First-principles data

lithium gallium nitride in Ia$\bar{3}$, #206 (-3% biaxial strain parallel to (110), zero out-of-plane strain) was studied in DFT-PBEsol, where its static ε$_r$ equals 10.4.

Within DFT-PBEsol, ordered Ga$_{0.25}$Al$_{0.75}$As in R3m, #160 (remark: doubtful) is found to have a static ε$_r$ of 12.6.

Within DFT-PBEsol, scheelite lutetium niobate in I4$_1$/a, #88 is found to have a static ε$_r$ of 23.2. In the lab, LuNbO4 (C2/c) shows a static permittivity of 17.4 (ceramic, microwave frequency (GHz)).

Cd$_3$BeS$_2$Te$_2$ in Pmm2, #25 was studied in DFT-PBEsol (remark: doubtful), where its static ε$_r$ equals 13.1.

wurtzite aluminum phosphide in P6$_3$mc, #186 (-2.25% biaxial strain parallel to (0001), zero out-of-plane strain) was studied in DFT (LDA), where its static ε$_r$ equals 10.4. As measured, unstrained AlP (cubic, F-43m) has a static permittivity of 9.6.

HfSiO4 in Cmmm was studied in DFT-PBEsol, where its static ε$_r$ equals 23.7. Experimentally, HfSiO4 (I41/amd) has a static permittivity of 9.71 (powder, LCR meter at 1 MHz).

Within r²SCAN+D3(BJ), C$_6$H$_8$Tl$_2$O$_4$ in P$\bar{1}$, #2 is found to have a static ε$_r$ of 5.9.

Li$_2$Ga$_2$O$_3$Te in C2, #5 was studied in DFT-PBEsol, where its static ε$_r$ equals 12.3.

K$_4$ThSe$_4$ in C2/m, #12 was studied in DFT-PBEsol, where its static ε$_r$ equals 8.4.

Within DFT-PBEsol, Sc$_2$GaAlN$_4$ in I$\bar{4}$, #82 is found to have a static ε$_r$ of 11.7.

RbYBiH in R3m was studied in DFT-PBEsol, where its static ε$_r$ equals 9.0.

MgSc2Se4 in I-4 was studied in DFT-PBEsol, where its static ε$_r$ equals 8.7.

Within r²SCAN+D4, xenon dibromide in I4/mmm, #139 is found to have a static ε$_r$ of 3.3.

Within DFT-PBEsol, MgZn$_2$O$_3$ in P3m1, #156 (remark: doubtful) is found to have a static ε$_r$ of 8.4.

CaLaPTe in R3m, #160 was studied in SG4 (remark: doubtful), where its static ε$_r$ equals 19.2.

LuBiO$_4$ in P2$_1$/c, #14 was studied in r²SCAN+D3(BJ) (remark: doubtful), where its static ε$_r$ equals 24.0.

Within DFT-PBEsol, Y$_2$S$_2$Te in P$\bar{3}$m1, #164 is found to have a static ε$_r$ of 16.9.

Within DFT-PBEsol, B1 barium sulfide (+2.4% biaxial strain parallel to (111), zero out-of-plane strain) is found to have a static ε$_r$ of 16.3. Measurements on unstrained BaS (Fm-3m) find a static permittivity of 11.3.

LaAgF4 in P4/mmm was studied in DFT-PBEsol, where its static ε$_r$ equals 10.3.

vacancy-ordered double perovskite Rb2PtCl6 in Fm-3m (+1% biaxial strain in the (001) plane) was studied in r²SCAN+D3(BJ)-ATM, where its static ε$_r$ equals 5.5.

Mg2GeO4 in C2/m was studied in DFT-PBEsol, where its static ε$_r$ equals 20.4.

Within DFT-PBEsol, Li$_2$RaTiSe$_4$ in I$\bar{4}$2m, #121 is found to have a static ε$_r$ of 11.2.

Within DFT-PBEsol, Sc$_6$MoO$_{12}$ in R$\bar{3}$, #148 is found to have a static ε$_r$ of 39.4.

Within DFT-PBEsol, rhombohedral double perovskite Ba$_2$BiTaO$_6$ (at 3 GPa) is found to have a static ε$_r$ of 62.3.